HfVS2Se2 (C2/m) / DFT-PBEsol / density of states within about 0.2 eV of the Fermi energy: 0.487 states/eV per atom / spin polarisation of the electronic states near the Fermi level: 83.28 % / max. atomic spin moment m_s: 1.442 Bohr magnetons
(010)-oriented TaPt5 surface (C2/m), thickness t = 7.8 Å / DFT (r2SCAN) / density of states within about 0.2 eV of the Fermi energy: 0.660 states/eV per atom
(100)-oriented La3Ni2Ge2 surface (Immm), thickness t = 8.5 Å / HISS / density of states within about 0.2 eV of the Fermi energy: 0.567 states/eV per atom
Zr4SiC2P (P-6m2), (11-20) surface, 5.0 Å film / r2SCAN+SOC / density of states within about 0.2 eV of the Fermi energy: 0.410 states/eV per atom
(110)-oriented NbRh2Al surface (P4/mmm), thickness t = 4.1 Å / DFT-PBEsol / density of states within about 0.2 eV of the Fermi energy: 0.971 states/eV per atom
Ta2NbP, (010) film, about 14 Å thick (on the ordered crystal's own axes), with Mo for the outermost Nb / DFT (LDA) / density of states within about 0.2 eV of the Fermi energy: 0.654 states/eV per atom
(10-10)-oriented Rh3Cu surface (R-3m), thickness t = 7.7 Å / DFT (r2SCAN) / density of states within about 0.2 eV of the Fermi energy: 1.381 states/eV per atom
(110)-oriented MnRu2As surface (Fm-3m), thickness t = 6.3 Å / DFT-PBEsol / density of states within about 0.2 eV of the Fermi energy: 0.736 states/eV per atom / spin polarisation of the electronic states near the Fermi level: 22.34 % / max. atomic spin moment m_s: 3.510 Bohr magnetons
BaCaCu2Si2 (P-3m1), (11-20) surface, 6.1 Å film / vdW-DF3-opt1 / density of states within about 0.2 eV of the Fermi energy: 0.771 states/eV per atom
(11-20)-oriented NiAgAl3 surface (R3m), thickness t = 4.2 Å / DFT (LDA) (remark: doubtful: the cells may differ in a second way, such as a distortion that only some of them made, so their differences needn't come from the stated change) / density of states within about 0.2 eV of the Fermi energy: 0.720 states/eV per atom
CrB-type NdPt / DFT (r2SCAN) / density of states within about 0.2 eV of the Fermi energy: 0.976 states/eV per atom / Fermi-surface average of v_F: 3.330 10⁵ m/s / spin polarisation of the electronic states near the Fermi level: 45.95 % / max. atomic spin moment m_s: 2.869 Bohr magnetons; vs experiment: ordered moment 2.34 μB (for Nd, give or take 0.2, at 4.2 K, by neutron diffraction, on a polycrystal)
AmCl3 (P6_3/m) / r2SCAN+SOC (remark: doubtful) / density of states within about 0.2 eV of the Fermi energy: 0.923 states/eV per atom
(100)-oriented Ag3Zn4Al4 surface (P-1), thickness t = 9.4 Å / DFT (r2SCAN) / density of states within about 0.2 eV of the Fermi energy: 0.318 states/eV per atom
La2Ni2Sn (P4/mbm) / HSE12 / density of states within about 0.2 eV of the Fermi energy: 0.426 states/eV per atom
Ti6SnSb2 (P-62m) / HISS / density of states within about 0.2 eV of the Fermi energy: 0.325 states/eV per atom
(001)-oriented Ba5As2 surface (C2/c), thickness t = 4.3 Å / DFT (r2SCAN) / density of states within about 0.2 eV of the Fermi energy: 1.085 states/eV per atom
(010)-oriented Sr4Cu2Al3 surface (C2/m), thickness t = 8.0 Å / optPBE-vdW / density of states within about 0.2 eV of the Fermi energy: 0.728 states/eV per atom
ScHfNi, (001) film, about 8 Å thick (on the ordered crystal's own axes), with Ti for the outermost Sc / hybrid DFT (HSE06) / density of states within about 0.2 eV of the Fermi energy: 0.558 states/eV per atom / spin polarisation of the electronic states near the Fermi level: 10.64 % / max. atomic spin moment m_s: 0.971 Bohr magnetons
WReS4 (Cm), sheet, 1 layer / rev-vdW-DF2 / density of states within about 0.2 eV of the Fermi energy: 0.499 states/eV per atom
V5Mo (C2/m) / v2-sregTM / density of states within about 0.2 eV of the Fermi energy: 1.434 states/eV per atom
Y3PdZn2 (P4/mmm), (110) surface, 5.0 Å film / DFT (r2SCAN) / density of states within about 0.2 eV of the Fermi energy: 1.106 states/eV per atom
RuCo2Al, thin (110)-oriented layer, t ≈ 8 Å, outermost Al atoms replaced with Ga / DFT-PBEsol / density of states within about 0.2 eV of the Fermi energy: 0.845 states/eV per atom / spin polarisation of the electronic states near the Fermi level: -17.68 % / max. atomic spin moment m_s: 1.488 Bohr magnetons
Co (Fm-3m) / MVS / density of states within about 0.2 eV of the Fermi energy: 0.998 states/eV per atom / Fermi-surface average of v_F: 4.188 10⁵ m/s / spin polarisation of the electronic states near the Fermi level: -76.00 % / max. atomic spin moment m_s: 1.832 Bohr magnetons; vs experiment: Co (cubic close-packed (fcc), nanocrystalline, Fm-3m): ordered moment 1.8 μB (film, 21.6 nm, for Co, 300 K, SQUID magnetometry)
(010)-oriented ScPdAu4 surface (C2/m), thickness t = 4.3 Å / HSE12s / density of states within about 0.2 eV of the Fermi energy: 0.457 states/eV per atom
TiTaMoIr, thin (110)-oriented layer, t ≈ 9 Å, outermost Ir atoms replaced with Rh / SG4 / density of states within about 0.2 eV of the Fermi energy: 0.681 states/eV per atom
(110)-oriented B2 ScZn surface, thickness t = 4.7 Å / DFT (LDA) / density of states within about 0.2 eV of the Fermi energy: 1.531 states/eV per atom
Y2CuGa, thin (110)-oriented layer, t ≈ 7 Å, outermost Ga atoms replaced with Au / DFT (LDA) / density of states within about 0.2 eV of the Fermi energy: 0.842 states/eV per atom
(10-10)-oriented CaMgAl surface (P-62m), thickness t = 13.5 Å / HSE03 (remark: doubtful) / density of states within about 0.2 eV of the Fermi energy: 0.509 states/eV per atom
Rh2B, thin (001)-oriented layer, with a thickness of about 8 Å / DFT (r2SCAN) / density of states within about 0.2 eV of the Fermi energy: 0.897 states/eV per atom
(001)-oriented Ti2Ga surface (Cmcm), thickness t = 11.3 Å / r2SCAN+SOC / density of states within about 0.2 eV of the Fermi energy: 1.225 states/eV per atom
Ru3Ir2NiAl2 (P4/mmm) / DFT-PBEsol / density of states within about 0.2 eV of the Fermi energy: 0.700 states/eV per atom / G_Hill: 154.7 GPa / polycrystalline Young's modulus (Hill): 388.3 GPa / elastic stiffness constant C11: 518.3 GPa / elastic stiffness constant C12: 115.1 GPa / elastic stiffness constant C13: 200.0 GPa
YFe4Sn6, (001) film, about 9 Å thick (on the ordered crystal's own axes), with Ge for the outermost Sn / DFT (r2SCAN) / density of states within about 0.2 eV of the Fermi energy: 0.601 states/eV per atom / spin polarisation of the electronic states near the Fermi level: -27.97 % / max. atomic spin moment m_s: 2.519 Bohr magnetons